Simulation summary

wurtzite InN ((0001) plane strained biaxially by -2.4%) was studied in HSE06+D3(BJ), where its calculated min. direct gap equals 0.701 eV. In experiments on unstrained InN (wurtzite, P63mc), the band gap is 0.7 eV (298 K, approximate). Within GGA-PBE, L12 InPt$_3$ in Pm-3m, No. 221 is found to have a density of states within about 0.2 eV of the Fermi energy of 0.778 states/eV per atom and an average band velocity magnitude at E$_F$ of 3.847 10⁵ m/s. 3C-SiC in F-43m was studied in r²SCAN, where its mean atomic volume equals 10 Å³ per atom. Experimentally, it has a volume of 10.35 Å³/atom (diffraction). Within LDA, LiMgRhSn in F-43m is found to have a bulk elastic modulus of 105 GPa. BN in F-43m (-4.5% biaxial strain in the (001) plane, other dimensions held) was studied in revTPSS, where its energy relative to the unstrained structure equals 79.95 meV/atom and its average in-plane stress (tensile positive) equals -51.89 GPa. Within GGA-PBEsol, gray tin (Sn) (+1% strain applied along the [111] axis) is found to have a unit-cell edge length a of 6.551 Å, a ρ of 5.610 g/cc, a mean distance to the closest neighbouring atom of 2.835 Å, a minimum first-shell coordination distance d$_{min}$ of Sn of 2.835 Å, a maximum first-shell Sn–neighbour separation r$_{max}$ of 2.842 Å and a mean transverse normal strain of -0.266 %. In experiments on unstrained Sn (grey tin (cubic), Fd-3m), the density is 5.81 g/cm³ (293 K, X-ray lattice constants). In experiments on unstrained Sn (grey, Fd-3m), a = 6.49 Å (293 K). Within GGA-PBEsol, B$_2$AsN in P-4m2, No. 115 is found to have a modulus of rigidity (Hill average) of 175.4 GPa, an E$_{VRH}$ of 409.8 GPa, a highest zone-center phonon frequency of the computed cell of 942.7 1/cm, a formation energy referenced to the F-43m phases of BN and BAs of 715.8 meV/atom, a ν (Hill average) of 0.169 and a polycrystalline longitudinal elastic wave velocity v$_l$ of 9.526 km/s. Within LDA, Ti$_2$Ga in P6$_3$/mmc, No. 194 ((0001) plane strained biaxially by -4.5%, remaining dimensions unchanged) is found to have a density of states within about 0.2 eV of the Fermi energy of 0.905 states/eV per atom, an energy relative to the unstrained structure of 78.74 meV/atom and an average in-plane stress (tensile positive) of -20.94 GPa. Within HSE06@PBE, β-Li$_3$N (uniaxial [1-100] strain of +3%, laterally clamped) is found to have a calculated E$_g$ of 2.3 eV. In the lab, unstrained Li3N (P6/mmm) shows a band gap of 2.2 eV (300 K). α-quartz SiO$_2$ was studied in LDA, where its mean atomic volume equals 12 Å³ per atom. Experimentally, it has a volume of 12.56 Å³/atom (298 K, diffraction). Within PBE+SOC, AuPdIn in F-43m, No. 216 is found to have a density of states within about 0.2 eV of the Fermi energy of 0.442 states/eV per atom and an average band velocity magnitude at E$_F$ of 9.413 10⁵ m/s. Within GLLB-SC, antifluorite Li2S in Fm-3m (+2.4% biaxial strain in the (111) plane) is found to have a hole effective mass m$_h$* harmonically averaged over directions of 0.855 m₀.